DFT results

compound, space group, system, theory, remark, atomic volume [Å^3/atom], measured
L12 MnNi3, -, -, DFT-r2SCAN, -, 11.2, volume = 11.60 Å³/atom (diffraction)
hexagonal CrCoGe (chromium cobalt germanide), No. 194, -, PET-OMat-S (machine-learned potential), -, 12.2, "volume = 12.43 Å³/atom (300 K, diffraction)"
orthorhombic BaSrMgZnSi2, No. 25, "(1,1) superlattice", DFT-PBEsol, -, 24.8, -
rhombohedral NbSeSH, No. 160, "(1,1) superlattice", DFT (LDA), -, 14.8, -
hexagonal FeGe, P6/mmm, -, DFT-r2SCAN, doubtful, 14.8, FeGe (P213): volume = 12.89 Å³/atom (diffraction)
TaTiSi, P4/mbm, 1 + 1 superlattice, PET-MAD-S 1.6 (machine-learned potential), -, 15.7, -
rhombohedral MnAsTe2, No. 166, "(1,1) superlattice", TM, -, 23.7, -
orthorhombic intermetallic InAu2Bi, No. 38, -, DFT-r2SCAN, -, 23.0, -
orthorhombic Pd3S (palladium sulfide), No. 63, -, r²SCAN+SOC, -, 15.8, -
monoclinic Rb2K2AgAuP2, No. 6, "(2,2) superlattice", DFT-PBEsol, -, 28.8, -
Ru2BiSb, Pmc21, 1 + 1 superlattice, SevenNet-0 (machine-learned potential), -, 19.8, -
tetragonal intermetallic Cd2HfAlPd4, No. 123, "(1,1) superlattice", DFT-PBEsol, -, 16.2, -
orthorhombic intermetallic Pt5Pb, No. 65, -, PET-OMat-S (machine-learned potential), -, 16.9, -
rhombohedral intermetallic Ti2Al3Pt3, No. 166, "(2,2) superlattice", DFT-r2SCAN, -, 15.2, -
orthorhombic MgAsP, No. 21, "(2,2) superlattice", SG4, -, 22.1, -
Ta2NiRh, P2/m, 2 + 2 superlattice, DFT-PBEsol, -, 14.7, -
AgInS2, R-3m, -, PET-OMat-S (machine-learned potential), -, 20.3, volume = 19.76 Å³/atom (diffraction)
monoclinic intermetallic HfTiAg2, No. 11, "(4,4) superlattice", MACE-MPA-0 (machine-learned potential), -, 18.4, -
trigonal Zr6Ge2N, No. 162, -, DFT-r2SCAN, -, 20.5, -
Ba2ZrNbO6, Pmma, 2 + 2 superlattice, optB88-vdW, -, 14.6, -
cubic InBr (indium bromide), No. 225, -, HISS, -, 36.8, InBr (Cmcm): volume = 32.67 Å³/atom (diffraction)
orthorhombic SrCuSi2 (strontium copper silicide), No. 63, -, r²SCAN+D4, -, 18.9, -
YLu, P-6m2, 3 + 3 superlattice, r²SCAN+SOC, -, 31.1, -
trigonal NaCuMnTe2 (sodium copper manganese telluride), No. 156, -, DFT-PBEsol, -, 24.6, -
hexagonal intermetallic Hf6MnInBi, No. 174, -, MACE-MPA-0 (machine-learned potential), -, 21.3, -
B2 CoFe, No. 221, -, DFT-PBEsol, -, 11.0, volume = 11.66 Å³/atom (diffraction)
tetragonal RbCuC2 (rubidium copper carbide), No. 131, -, DFT-PBEsol, -, 24.6, volume = 25.13 Å³/atom (diffraction)
trigonal La2AuZnSiGe, No. 156, "(2,2) superlattice", SOGGA, -, 22.3, -
Mg4NiPdAl2, P-3m1, 2 + 2 superlattice, DFT-r2SCAN, -, 17.3, -
monoclinic LiCuAl2Se2S2, No. 5, "(1,1) superlattice", DFT-HSE06, -, 20.6, -
hexagonal EuZnGe (europium zinc germanide), No. 194, -, DFT-PBEsol, -, 21.4, -
monoclinic HfZrInN (hafnium zirconium indium nitride), No. 13, "(2,2) superlattice", DFT-r2SCAN, -, 17.1, -